First-principles data

Mn2CaSb2 (space group #105) was studied in r2SCANh, where its largest local moment equals 4.30 Bohr magnetons and its net magnetization equals 0.00 T. When Mn2CaSb2 (P-3m1) is measured, the ordered moment is 3.38 μB (for Mn, by neutron diffraction, on a powder, where another study found 2.8 μB). Within r²SCAN, Fe2SrSi2 (space group #139) is found to have a largest local moment of 2.12 Bohr magnetons, a net magnetization of 0.00 T, a magnitude of the spin polarisation P at the Fermi energy of 0.0 % and an energetic preference for ferromagnetism over the lowest-lying alternative ordering of -106 meV per magnetic atom. CuAgIBr (space group #186) was studied in r2SCAN+rVV10, where its cell volume per atom equals 25.8 Å3/atom. CrRb3O4 (space group #11) was studied in GGA-PBE, where its net magnetic moment μ equals 0.12 μ_B/atom. Within HSE06, CeLa2As3 (space group #164) is found to have a calculated density of 6.09 g cm⁻³. Within GGA-PBE, Cr3Li2S6 (space group #12) is found to have a largest local moment of 2.39 Bohr magnetons, a net magnetization of 0.00 T and a magnitude of the spin polarisation P at the Fermi energy of 0.0 %. Within PBE+U, pyr-FeF3 is found to have a net magnetic moment μ of 0.00 μ_B/atom. Within GGA-PBE, Al2CoMg (space group #136) is found to have a calculated density of 3.50 g cm⁻³, an energy relative to competing phases of 80 meV per atom, a cohesive energy of 3.63 eV/atom and a D(E_F) of 0.43 per eV per atom. GdCo2Ni4Si4 (space group C2/m) was studied in r²SCAN, where its calculated density equals 7.68 g cm⁻³, its energy relative to competing phases equals 172 meV per atom, its cohesive energy equals 5.06 eV/atom and its D(E_F) equals 0.43 per eV per atom. Within HSE06, MoSBr (space group #216) is found to have a calculated energy gap of 1.84 eV. Within HSE06, SbBO3 (space group #161) is found to have a calculated energy gap of 4.22 eV. BeGeN2 (space group #6) was studied in HSE06, where its cell volume per atom equals 9.1 Å3/atom. Within GGA-PBE, Ga2ZnCo (space group #113) is found to have a calculated density of 6.88 g cm⁻³, an energy relative to competing phases of 11 meV per atom and a cohesive energy of 3.06 eV/atom. Within r²SCAN, Hf7Ta4Co8 (space group I4/mmm) is found to have a net magnetic moment μ of 0.00 μ_B/atom. Within r²SCAN, OsPr2NaO6 (space group #14) is found to have a cell volume per atom of 13.2 Å3/atom. Experiment gives it a volume of 13.06 Å³/atom (294 K, diffraction). Within r2SCAN+rVV10, Mn2TaK3As4 (space group #8) is found to have a net magnetic moment μ of 0.00 μ_B/atom. rock-salt CoO (space group Fm-3m) was studied in r2SCAN+U fit to orders, where its magnon bandwidth W from a fit to the energies of magnetic configurations equals 68 meV, its Curie-Weiss temperature from energy mapping equals -198 K, its spin-wave velocity (total-energy mapping) equals 19.7 km s⁻¹ and its MFA antiferromagnetic transition temperature T_N by energy-mapping analysis equals 351 K. In experiments on it, the Curie-Weiss temperature is -330 K (MgO type). Within r2SCAN+rVV10, PtK2Br6 (space group #14) is found to have a calculated density of 4.71 g cm⁻³, an energy relative to competing phases of -93 meV per atom and a cohesive energy of 3.02 eV/atom. In experiments on PtK2Br6 (Fm-3m), the density is 4.66 g/cm³. Within GGA-PBE, ZnP2O6 (space group #98) is found to have a calculated density of 1.45 g cm⁻³, an energy relative to competing phases of 40 meV per atom and a cohesive energy of 4.94 eV/atom. When ZnP2O6 (amorphous) is measured, the density is 2.88 g/cm³ (melt-quenched glass). V2O3 (space group #73) was studied in r2SCANh, where its cell volume per atom equals 10.3 Å3/atom. In experiments on V2O3 (R-3c), the volume is 9.88 Å³/atom (diffraction). Within r²SCAN, NpNa5O6 (space group #12) is found to have a net magnetic moment μ of 0.00 μ_B/atom. Within r²SCAN, AuCu3-type Sn3La is found to have a net magnetic moment μ of 0.00 μ_B/atom. half-Heusler CoMnSb (space group #216) was studied in r²SCAN, where its largest local moment equals 3.68 Bohr magnetons, its net magnetization equals 0.73 T and its magnitude of the spin polarisation P at the Fermi energy equals 68 %. When it is measured, the saturation moment per atom is 1.33 μB (C1b). NiCu2Li4O5 (space group #47) was studied in r²SCAN, where its cell volume per atom equals 10.2 Å3/atom. AuNaF4 (space group #140) was studied in r²SCAN, where its formation enthalpy equals -1.92 eV/atom. Li3BN2 (space group #166) was studied in r²SCAN, where its calculated smallest direct band-gap energy E_g,dir equals 3.86 eV. Within PBEsol+DMFT at 600 K, paramagnetic, Mn5O8 (space group Imm2) (double counting: following, kelvin: 600) is found to have a paramagnetic bandgap E_g calculated with DMFT of 1.6 eV, a maximum persistent local magnetic moment along one axis in the paramagnetic state (DMFT) of 4.8 Bohr magnetons and a max. local √⟨m_z²⟩ (DMFT) of 4.82 Bohr magnetons. Ti3Li3Cl14 (space group #1) was studied in r2SCAN+U (remark: the magnetic order is undecided), where its net magnetic moment μ equals 0.05 μ_B/atom. Within r²SCAN, RbOH·3H2O (space group Cm) is found to have a formation enthalpy of -1.15 eV/atom. Within HSE06, VCrO3 (space group #1) is found to have an E_g (HSE06) of 2.09 eV. HgCeRbSe3 (space group #63) was studied in r2SCAN+rVV10, where its largest local moment equals 1.02 Bohr magnetons, its net magnetization equals 0.00 T and its energetic preference for ferromagnetism over the lowest-lying alternative ordering equals -1 meV per magnetic atom. Within r²SCAN, Rh3Ni2LaH6 (space group #156) is found to have a net magnetic moment μ of 0.00 μ_B/atom.